Computed values

When Bi₂Te₃ (bismuth(III) telluride) (No. 166) is calculated with PBE+D3, the calculated smallest direct gap is 0.249 eV. Experiment gives Bi2Te3 (R-3m) a smallest direct gap of 0.18 eV. When the (11-20) surface of rhombohedral BiAlO3 (R3c) (8.1 Å film) is calculated with HSE06@PBE, the calculated smallest direct gap is 4.062 eV. When WMoS₂Te₂ (No. 8) is calculated with PBE+D3(BJ), the calculated smallest direct gap is 1.233 eV. When GeSiO₄ (No. 109) is calculated with HSE06@PBE, the calculated smallest direct gap is 4.986 eV. When GeSi2 (P3m1) is calculated with DFT-LDA, the calculated smallest direct gap is 1.115 eV. When the (010) surface of CdHg2ZnS4 (Cm) (6.2 Å film) is calculated with HSE06@PBE, the calculated smallest direct gap is 2.221 eV. We ran HSE06@PBE on the (110) facet of stishovite (silicon dioxide) (14.7 Å film) and found that its calculated smallest direct gap is 5.934 eV. In experiments on bulk SiO2 (P42/mnm), the optical gap is 8.75 eV (single crystal, 290 K, optical absorption threshold). We ran HSE06@PBE on HfSnO₄ (100) (No. 65) (6.8 Å film) and found that its calculated smallest direct gap is 3.497 eV.